{"compound": "zircon-type VGdO4", "system": "Ag_V, on 1 of 6 sublattice sites", "method": "DFT (PBEsol)", "a-axis lattice constant [angstrom]": 7.184, "cell length c [angstrom]": 6.365, "mean distance between the dopant and its 4 nearest neighbours [angstrom]": 1.924, "ΔV/V (per-atom volumes) [%]": 1.075}
{"compound": "ordered Mg0.4Cd0.6Se0.4Te0.6", "space_group": "#119", "system": "Bi_Mg, on 1 of 6 sublattice sites", "method": "r2SCAN meta-GGA", "a-axis lattice constant [angstrom]": 4.505, "cell length c [angstrom]": 32.21, "mean distance between the dopant and its 4 nearest neighbours [angstrom]": 3.121, "ΔV/V (per-atom volumes) [%]": 2.195}
{"compound": "bcc Au", "method": "r2SCAN meta-GGA", "a-axis lattice constant [angstrom]": 3.275}
{"compound": "RhMg2Ca", "space_group": "#62", "system": "Mn_Mg, on 1 of 16 sublattice sites", "method": "DFT (PBEsol)", "a-axis lattice constant [angstrom]": 7.771, "unit-cell parameter b [angstrom]": 7.791, "cell length c [angstrom]": 5.596, "mean distance between the dopant and its 12 nearest neighbours [angstrom]": 3.055, "ΔV/V (per-atom volumes) [%]": -0.953}
{"compound": "D019 WIr3", "space_group": "P63/mmc", "method": "r2SCAN meta-GGA", "a-axis lattice constant [angstrom]": 5.510, "cell length c [angstrom]": 4.396, "experiment": "a = 5.499, c = 4.394 Å (powder, time-of-flight neutron diffraction)"}
{"compound": "RuSn2", "space_group": "I4/mcm", "system": "Pd substituting for Ru, 1 in 8", "method": "r2SCAN meta-GGA", "a-axis lattice constant [angstrom]": 6.417, "cell length c [angstrom]": 5.759, "mean distance between the dopant and its 10 nearest neighbours [angstrom]": 2.854, "ΔV/V (per-atom volumes) [%]": 0.648}
{"compound": "Al21Pt8", "space_group": "#88", "system": "Ni_Pt (10-fold site), on 1 of 16 sublattice sites", "method": "r2SCAN meta-GGA", "a-axis lattice constant [angstrom]": 12.94, "cell length c [angstrom]": 10.66, "mean distance between the dopant and its 10 nearest neighbours [angstrom]": 2.589, "ΔV/V (per-atom volumes) [%]": -0.600}
{"compound": "ilmenite SnCdO3", "space_group": "#148", "system": "Sb_Sn, on 1 of 8 sublattice sites", "method": "r2SCAN meta-GGA", "a-axis lattice constant [angstrom]": 5.487, "cell length c [angstrom]": 15.10, "mean distance between the dopant and its 6 nearest neighbours [angstrom]": 2.019, "ΔV/V (per-atom volumes) [%]": 0.926}
{"compound": "1T-TiTe2", "space_group": "#164", "system": "Al_Ti, on 1 of 9 sublattice sites", "method": "r2SCAN+D3(BJ)", "a-axis lattice constant [angstrom]": 3.806, "cell length c [angstrom]": 6.520, "mean distance between the dopant and its 6 nearest neighbours [angstrom]": 2.763, "ΔV/V (per-atom volumes) [%]": 0.924}
{"compound": "Al4Cu4WTa3", "space_group": "#8", "method": "r2SCAN meta-GGA", "a-axis lattice constant [angstrom]": 8.460, "unit-cell parameter b [angstrom]": 5.002, "cell length c [angstrom]": 7.989}
{"compound": "CoAlF6", "space_group": "R-3", "method": "r2SCAN meta-GGA", "a-axis lattice constant [angstrom]": 4.922, "cell length c [angstrom]": 12.89, "theoretical density [g/cm3]": 3.683, "nearest-neighbor distance averaged over all atoms [angstrom]": 1.819, "shortest interatomic distance d_min [angstrom]": 1.805}
{"compound": "ordered In0.5Ga0.5P0.125Sb0.875", "space_group": "#6", "system": "Si_Ga (site 1 of 4), on 1 of 8 sublattice sites", "method": "r2SCAN meta-GGA", "a-axis lattice constant [angstrom]": 6.246, "unit-cell parameter b [angstrom]": 4.450, "cell length c [angstrom]": 17.72, "mean distance between the dopant and its 4 nearest neighbours [angstrom]": 2.643, "ΔV/V (per-atom volumes) [%]": 0.559}